We ran HSE06 on Al1 Ga1 S2 Se1 [Cm] ((100)-plane biaxial strain: -0.5%) and found that its calculated band gap is 2.97 eV. We ran rev-vdW-DF2 on Co1 Ge2 Pd1 Si2 [R-3m] and found that its calculated band gap is 0.00 eV. We ran HSE06 on ordered Ga0.25Al0.75As0.75Sb0.25 [P3m1] ((0001)-plane biaxial strain: -2.4%) and found that its calculated band gap is 1.00 eV. When ordered Y2In0.5Ga0.5N3 [P2/m] (in the Sc4InGaN6 lattice) is calculated with TPSSh, the calculated band gap is 1.44 eV. When Al1 P1 S4 [I-4] is calculated with B1WC, the calculated band gap is 3.51 eV. We ran r2SCAN on ScZrW4 [F-43m] (-2.25% biaxial strain in the (111) plane, other dimensions held) and found that its calculated band gap is 0.00 eV. We ran HSE06 on As1 B5 N2 P1 Sb1 [Cm] and found that its calculated band gap is 0.00 eV. We ran HSE06 on ordered Sn0.25Si0.75 [Cmcm] and found that its calculated band gap is 0.82 eV. We ran HSE06 on Ag1 Au1 Ca1 Cd1 Mg1 [C2221] and found that its calculated band gap is 0.00 eV. When scheelite CaWO4 is calculated with DD-RSH-CAM, the calculated band gap is 7.50 eV. When Pt1 Ta7 [I4/mmm] (-1.5% uniaxial deformation along [100], cell otherwise fixed) is calculated with rSCAN, the calculated band gap is 0.00 eV. We ran r2SCAN on Ir1 Ni1 Sn4 [R-3m] and found that its calculated band gap is 0.00 eV. When NaGaAs [C2/m] (+1.12% shear strain between [001] and [010]) is calculated with PBEsol (remark: doubtful: the gap is so narrow that the bands may be crossed or inverted), the calculated band gap is 0.09 eV. When Al1 Hf1 N2 Y1 [C2/m] is calculated with BEEF-vdW, the calculated band gap is 0.00 eV. We ran HSE06 on F6 K2 Pb1 Zn1 [Fm-3m] and found that its calculated band gap is 5.28 eV. When Nb1 O8 Y1 Zr2 [I-4] (in the LaZr2NbO8 lattice) is calculated with PBEsol, the calculated band gap is 3.33 eV. We ran HSE06 on Ag1 Ir3 Sr2 [R-3m] and found that its calculated band gap is 0.00 eV. We ran WC on Cd1 Mg1 S1 Se4 Te1 Zn4 [P1] and found that its calculated band gap is 1.30 eV. We ran TPSSh on chalcopyrite CuAlS2 and found that its calculated band gap is 2.74 eV. Experiment gives it a band gap of 3.35 eV. When Au1 K1 S2 [P4/mbm] is calculated with HSE06, the calculated band gap is 2.15 eV. We ran DSH on CuPt-ordered In0.5Al0.5P ((0001)-plane biaxial strain: -2%) and found that its calculated band gap is 1.90 eV. As measured, In0.5Al0.5P (alloy, F-43m) has a smallest direct gap of 2.61 eV (film, 6e+17 carriers per cm³, p-type cladding layer in laser structure, photoreflectance). We ran optB88-vdW on LuBrI2 [P21/m] and found that its calculated band gap is 2.50 eV. We ran LDA on ordered Mg1.5Zn0.5Au [Cmmm] and found that its calculated band gap is 0.00 eV. When Br5 Cs2 I1 Zr1 [I4mm] is calculated with LDA, the calculated band gap is 2.17 eV. We ran HISS on ZrTiSi2 [Pmc21] and found that its calculated band gap is 0.00 eV. When corundum V2O3 [R-3c] is calculated with HSE06 (remark: doubtful: it relaxed to a cell whose proportions differ from the given one's by over 8%), the calculated band gap is 1.10 eV. When V2O3 (phase not stated) is measured, the band gap is 0.6 eV (approximate, insulating phase below about 150 K). When Cd1 Pb3 S2 Se2 [R-3m] is calculated with HSE06, the calculated band gap is 0.99 eV. We ran HSE06 on Ir2 Mo1 [Cmcm] and found that its calculated band gap is 0.00 eV. When B1 SrO (at 16 GPa) is calculated with LDA (VWN), the calculated band gap is 2.98 eV. Experiment gives SrO (Fm-3m) at ambient pressure a band gap of 5.7 eV. When C3 Zn2 [C2/m] is calculated with r²SCAN+SOC, the calculated band gap is 0.66 eV. When ordered AgW1.5Mo1.5O8 [C2] is calculated with HSE06, the calculated band gap is 0.00 eV. When ScAlPAs [R3m] (-1% biaxial strain in the (11-20) plane) is calculated with MS-B86bl, the calculated band gap is 1.20 eV.